{"formula": "Sn4Ge7Si", "sg": "P3m1, trigonal", "xc": "PET-OMAD-S (machine-learned potential)", "V/N [Å³ per atom]": 26.2}
{"formula": "μ-Nb7Co6", "case": "under biaxial strain of +1.5% in the (0001) plane", "xc": "GGA-PBE", "V/N [Å³ per atom]": 14.6}
{"formula": "Ag3CuCl2Br2", "sg": "R-3m", "case": "at 1 GPa", "xc": "LDA", "V/N [Å³ per atom]": 18.9}
{"formula": "SnMgS2 (tin magnesium sulfide)", "sg": "P4mm, tetragonal", "case": "at 1 GPa", "xc": "LDA", "V/N [Å³ per atom]": 22.0}
{"formula": "Zr2PtNiSn2", "sg": "R3m", "case": "-3% uniaxial strain along [1-100]", "xc": "GGA-PBE", "V/N [Å³ per atom]": 20.5}
{"formula": "Ag-In compound AgIn", "sg": "P-6m2, hexagonal", "case": "under biaxial strain of +3% in the (0001) plane", "xc": "PET-OMat-S (machine-learned potential)", "V/N [Å³ per atom]": 22.3}
{"formula": "6H-silicon carbide", "xc": "Vashishta (force field)", "V/N [Å³ per atom]": 10.3, "lab value": "volume = 10.36 Å³/atom (6-layer polytype, diffraction)"}
{"formula": "SnSi5", "sg": "C2/m", "xc": "PET-OMat-S (machine-learned potential)", "V/N [Å³ per atom]": 22.6}
{"formula": "SnMoSeTe3", "sg": "P3m1", "xc": "rev-vdW-DF2", "V/N [Å³ per atom]": 27.2}
{"formula": "Cu-Ni-Sn compound Cu5NiSn2", "sg": "Pmm2, orthorhombic", "case": "under uniaxial strain of +2.4% in the [001] direction", "xc": "r²SCAN", "V/N [Å³ per atom]": 13.9}
{"formula": "HfSSe", "sg": "R3m", "xc": "PBE+D3(BJ)", "V/N [Å³ per atom]": 22.8}
{"formula": "Mg4Zn3O7 (magnesium zinc oxide)", "sg": "R-3m, rhombohedral", "case": "R-3m ordered phase, 29% dissimilar pairs", "xc": "MACE-MPA-0 (machine-learned potential)", "V/N [Å³ per atom]": 9.9}